fcc Pt
functional: EAM (force field)
average volume per atom: 15.1 Å^3/atom
experiment: volume = 15.08 Å³/atom (diffraction)